Simulation summary

GGA-PBE run on vacancy-ordered double perovskite cesium tin(IV) chloride finished: mean electron effective mass = 0.68 electron masses
HSE06 run on AuInS2, atomically thin sheet, lattice parameters set to AuInSe2 values (remark: doubtful: this k-mesh is coarse for a metal) finished: work function = 4.72 eV
rev-vdW-DF2 run on hexagonal In2SbCl (space group P-6m2) finished: density of states within about 0.2 eV of the Fermi level = 0.317 states/eV per atom
MACE-MPA-0+D3(BJ) (machine-learned potential) run on monoclinic BaSrTi2O6 (BST50) (space group Cm), under biaxial strain of +1% in the (001) plane (remark: without LO-TO splitting) finished: highest zone-center phonon frequency = 745 cm⁻¹
r²SCAN+SOC run on tetragonal ZnAu2Sb2 (space group I4/mmm) finished: density of states within about 0.2 eV of the Fermi level = 0.502 states/eV per atom
MACE-MPA-0 (machine-learned potential) run on trigonal Mg6SeTe5 (space group P3m1), shear strain of +3.6% between the [1-100] and [0001] directions finished: energy relative to the unstrained cell = 1.433 meV/atom, shear stress = 0.388 GPa
PBE+D3(BJ) run on monoclinic BiSbSe2Te (space group P2/m) finished: lattice constant a = 7.226 Å, lattice constant b = 4.159 Å, lattice constant c = 9.904 Å, density = 7.090 g/cm³, mean distance to the nearest neighbour = 2.889 Å, β of the conventional cell = 104.1 °
PW91 run on orthorhombic InAlBi2 (space group Amm2) (remark: without LO-TO splitting) finished: highest zone-center phonon frequency = 164 cm⁻¹
r²SCAN run on post-perovskite calcium iridate finished: density of states within about 0.2 eV of the Fermi level = 0.272 states/eV per atom, spin polarisation near the Fermi level = -80.36 %, largest spin moment on one atom = 0.627 μB
GGA-PBEsol run on trigonal SrMg2As2 (space group P-3m1) finished: mean electron effective mass = 0.36 electron masses
GW (G0W0 from PBE) run on trigonal Na3BrI2 (space group P-3m1), biaxially strained by +3% in the (0001) plane, cell otherwise fixed finished: computed smallest direct gap = 5.272 eV
GGA-PBEsol run on orthorhombic PbGeSSe (space group Pmn21), shear strain of +1.5% between the [001] and [100] directions finished: mean electron effective mass = 0.16 electron masses
MACE-MPA-0 (machine-learned potential) run on cubic perovskite BaGeO3 (space group Pm-3m), started as Pm-3m finished: formation energy = -2.20 eV per atom
GGA-PBEsol run on TaNbO4 (space group P21/c), +2.4% biaxial strain in the (100) plane finished: computed band gap = 0.00 eV
r²SCAN run on tetragonal SnHgS2 (space group P4/mmm) finished: density of states within about 0.2 eV of the Fermi level = 0.215 states/eV per atom
r²SCAN run on orthorhombic Ta2SiGe (space group Pmmm) finished: density = 11.88 g/cm³, mean distance to the nearest neighbour = 2.608 Å, lattice constant a = 3.566 Å, lattice constant b = 3.806 Å, lattice constant c = 4.765 Å, mean distance from the Ta site to its 12 nearest neighbours = 2.878 Å
GLLB-SC run on tetragonal YScInN3 (space group I4mm) finished: hole mass (harmonic mean over directions) = 0.560 m_e
r²SCAN run on rhombohedral potassium niobium oxide (space group R3m) finished: volume = 13.0 Å³ per atom [observed: KNbO3 (P4mm): volume = 12.98 Å³/atom (diffraction)]
GGA-PBE run on tetragonal NaAgCl2 (space group P4/mmm) (remark: without LO-TO splitting) finished: highest zone-center phonon frequency = 189 cm⁻¹
r²SCAN run on BN (boron nitride), atomically thin sheet finished: lowest optical phonon at the zone centre (negative if imaginary) = 828.6 cm⁻¹
r²SCAN run on orthorhombic SnSi3C4 (space group Amm2), uniaxial strain ε = +1.6% along [100] finished: hole mass (harmonic mean over directions) = 0.448 m_e, energy relative to the unstrained cell = 3.492 meV/atom, uniaxial stress, positive in tension = 6.013 GPa
PET-OMat-S (machine-learned potential) run on W2Al5N7 (space group P-6m2) finished: volume = 9.4 Å³ per atom
vdW-DF-cx run on Na3VAs2Cl2 (space group Fmm2), at 0.5 GPa finished: computed smallest direct gap = 0.337 eV
GW (G0W0 from PBEsol) run on cubic AlB3P4 (space group P-43m), uniaxial strain ε = +1% along [111] finished: computed smallest direct gap = 1.463 eV